Formula & Symmetry & Case & Method & Remark & Result & experiment \\
\hline
Ag at the Σ27 (115)[1-10] symmetric tilt grain boundary in fcc Cu & - & substituting on the most open Cu site, one solute atom per 1.00 nm² & DFT-r2SCAN & this method missed its lab check & E_seg relative to a substitutional site in bulk Cu (negative if bound) -0.49 eV & - \\
Rb–Sr pair (neutral atoms, isolated) & - & lowest electronic state found, spin-unrestricted & scalar-relativistic r²SCAN & - & ⟨S^2⟩ at 1.3 Å separation 1.28; ⟨S^2⟩ at 1.4 Å separation 0.94; ⟨S^2⟩ at 1.5 Å separation 0.76; ⟨S^2⟩ at 1.6 Å separation 0.76; ⟨S^2⟩ at 1.8 Å separation 0.76; ⟨S^2⟩ at 2 Å separation 0.80 & - \\
B3 AlP & - & substitutional Sb on the Al site, charge +2 & DFT-PBEsol & - & isotropic on-site force constant of Sb 12.8 eV/Å² & - \\
V2AlC & P63/mmc, hexagonal & - & DFT-r2SCAN & - & formation energy from the elements -0.61 eV/atom & formation enthalpy -188 kJ/mol (give or take 0.037, at 298 K, from a reaction's equilibrium temperature) \\
reaction AlH(Me-amd)* → Al(Me-amd)* + H* on Al/Ni-terminated NiAl(110) & - & Me-amd: N,N'-dimethylacetamidinate & rev-vdW-DF2 & - & Al-H separation at the saddle point for the dissociating bond 2.54 Å; absolute value of the transition-state imaginary frequency, frozen slab 374 cm⁻¹; net Bader charge of the adsorbate at the transition state 0.65 e; zero-point energy correction to the forward activation energy -0.05 eV & - \\
amorphous multicomponent oxide with In, Ga and Zn cations in a mole ratio of 1:3:6 & - & O atom (neighbours Zn at 1.95 Å (which has 4 O), Zn at 1.97 Å (4 O), In at 2.03 Å (6 O)), defect-free, quenched sample 4, 1 eV broadening, energy scale calibrated to ZnO's measured peak & LAK with a full core hole on r²SCAN geometries & such values missed their lab check; a learned potential made the glass & rising-edge energy at 0.25 Mb in the O K-edge absorption spectrum 530.98 eV; intensity-weighted mean energy of the O K-edge absorption (528–548 eV) 538.84 eV; E_peak (O K-edge XAS, peak 1 of 4) 534.1 eV; O K-edge XAS peak position (peak 2 of 4) 538.6 eV; oxygen K-edge NEXAFS peak position (3rd peak out of 4) 541.0 eV; location of the 4th of 4 maxima in the O K-edge absorption cross-section 547.1 eV & - \\
P-4m2 Si3Ge doped with 1.5×10²¹ cm⁻³ As (12.5% of the Ge sites) & - & ordered alloy, periodic array of neutral dopants, at the undoped r2SCAN lattice, no spin-orbit coupling & LAK on r²SCAN geometries & the same calculation in HSE06 missed its lab check & cc component of the optical mass tensor for undoped host bands rigidly filled to the same electron density 0.508 mₑ; m*_opt ⊥ c (undoped host, rigid bands, same n) 0.457 mₑ & - \\
W & Im-3m, cubic & bound vacancy–sulfur pair, vacancies in equilibrium, under 1 bar of S2, if no compound forms & PBEsol on rescaled r²SCAN geometries & not checked against measurements & base-10 logarithm of the solid solubility of sulfur at 100 °C in atoms per matrix atom -20.6; base-10 logarithm of the solid solubility of sulfur at 400 °C in atoms per matrix atom -13.0; base-10 logarithm of the solid solubility of sulfur at 800 °C in atoms per matrix atom -9.4 & - \\
ZrO2 in the polar orthorhombic Pca2_1 structure doped with Ge at 3.12% of cation sites and containing uncompensated O vacancies at 1.56% of O sites & - & stress-free, one quasi-random Zr31GeO63 cell, single domain, axis 1 the long one and 3 along the polarization as counted from fluorite & DFT-PBEsol & not checked against measurements & second-order elastic constant C11 345 GPa; second-order elastic constant C22 348 GPa; second-order elastic constant C33 341 GPa; second-order elastic constant C23 114 GPa; second-order elastic constant C13 102 GPa; second-order elastic constant C12 133 GPa & - \\
amorphous In-Ga-Zn oxide (In:Ga:Zn = 10:1:1) & - & In atom (bonded to 6 O; 3.35 Å from the defect) at an O vacancy (charge +2; the missing O was bonded to 2 In and 1 Zn; nearest metals In at 2.1 Å, Zn at 2.2 Å, In at 2.6 Å, In at 3.3 Å and In at 3.4 Å) & DFT-r2SCAN & not checked against measurements; a learned potential made the glass; without the cell's charged background, about 0.2 eV higher per unit of positive charge; with the core hole its sign may differ & initial-state indium 1s core-electron binding energy minus its mean value in the film without defects -0.20 eV; initial-state In 1s core-level shift (CLS) from the same atom's binding energy in the pristine structure 0.13 eV & - \\
an isolated pair of neutral Cl and Os atoms & - & lowest electronic state found, relative to the separate atoms & scalar-relativistic MP2 & not checked against measurements; lacks spin-orbit coupling, which matters here & V(r = 1.6 Å) 3.778 eV; V(r = 1.8 Å) -1.488 eV; V(r = 2 Å) -3.114 eV & - \\
gas-phase dissociative electron attachment e⁻ + GeMe2Br2 → GeMe2Br⁻ + Br & - & - & r²SCAN-D4//ωB97X-D3(BJ) & not checked against measurements & thermodynamic threshold (T = 0 K) 1.60 eV & - \\